Calculated properties

ordered Ba0.5Sr0.5ZrO3 [Imm2, No. 44] by HSE12 -> theoretical band gap 5.50 eV
InMnVH6 [P312, No. 149] by DFT-LDA -> density of states within about 0.2 eV of the Fermi level 0.506 states/eV per atom, largest spin moment on one atom 0.001 μB
Sr2ScSbO6 [R-3] by SevenNet-0+D3(BJ) (machine-learned potential) -> volume 13.2 Å³/atom
YTi2InC [P4/mmm, No. 123] by hybrid DFT (HSE06) -> lowest optical phonon at the zone centre (negative if imaginary) 80.62 cm⁻¹
HfV2In4 [I4/mmm, No. 139] by WC (remark: doubtful: it includes the strain energy of another functional's geometry) -> formation energy 0.10 eV/atom
nickel disilicide [Fm-3m, No. 225], -1.5% biaxial strain in the (110) plane by hybrid DFT (HSE06) -> lowest optical phonon at the zone centre (negative if imaginary) 307.2 cm⁻¹
anti-CdI2-type tantalum hemicarbide, +0.8% biaxial strain in the (11-20) plane by hybrid DFT (HSE06) -> theoretical band gap 0.00 eV; vs experimental value: unstrained Ta2C (P-3m1): band gap = 0 eV (a metal, no gap)
lithium aluminum disulfide [P-4m2, No. 115] by DFT (PBEsol) -> elastic constant C33 69.15 GPa, elastic constant C44 20.60 GPa, Poisson's ratio (Hill average) 0.325, longitudinal speed of sound in a polycrystal 6.156 km/s, transverse speed of sound in a polycrystal 3.132 km/s, elastic Debye temperature 388.2 K
LaGaSe2 [P2_1, No. 4], at 2 GPa by hybrid DFT (HSE06) -> volume 24.2 Å³/atom
monoclinic AlNbO4 [C2/m], -1.5% uniaxial strain along [010] by PBE0+SOC -> theoretical smallest direct gap 6.200 eV
In5AlP5As [P3m1] by DFT (r2SCAN) (remark: without LO-TO splitting) -> highest zone-center phonon frequency 438 cm-1
ordered Ta0.25Nb0.75CoSi [P-43m, No. 215] by DFT (r2SCAN) -> theoretical band gap 1.10 eV
BaCoIrCu [Cm, No. 8] by SevenNet-l3i5 (machine-learned potential) -> highest zone-centre vibration of the computed cell 258.6 cm⁻¹, energy of mixing from BaIr2Cu and BaCo2Cu in the R3m structure 10.74 meV/atom
KNaN2Cl [C2/m, No. 12] by hybrid DFT (HSE06) -> volume 20.7 Å³/atom
Al6P5As [Pmm2, No. 25] by GFN1-xTB (tight binding) -> bulk modulus 70 GPa
chalcopyrite MgSiAs2 [I-42d], -0.8% biaxial strain in the (100) plane by DFT (r2SCAN) -> volume 23.2 Å³/atom
K3TeO4Cl [P-43m, No. 215] by hybrid DFT (HSE06) -> theoretical smallest direct gap 5.093 eV
rhombohedral lanthanum gallate [R-3c, No. 167], +3.6% uniaxial strain along [1-100] by DFT (r2SCAN) -> volume 12.0 Å³/atom; vs experimental value: unstrained LaGaO3 (R-3c): volume = 11.91 Å³/atom (diffraction)
MnInAl2 [I4/mmm] by PET-OMat-S (machine-learned potential) -> volume 16.2 Å³/atom
ordered TiTaSe0.5S0.5 [Imma, No. 74] by BEEF-vdW -> volume 18.7 Å³/atom
1T-niobium ditelluride, at 2 GPa by rVV10 -> volume 26.6 Å³/atom; vs experimental value: NbTe2 (C2/m) at ambient pressure: volume = 26.20 Å³/atom (diffraction)
Ti3Mo3Al2 [Pmm2, No. 25] by TM -> density of states within about 0.2 eV of the Fermi level 1.339 states/eV per atom
NaAuH2 [R-3m, No. 166] by DFT (PBEsol) -> bulk modulus 22 GPa
MoVS2Se2 [P3m1], at 2 GPa by HSE12s -> net magnetic moment 0.17 μB/atom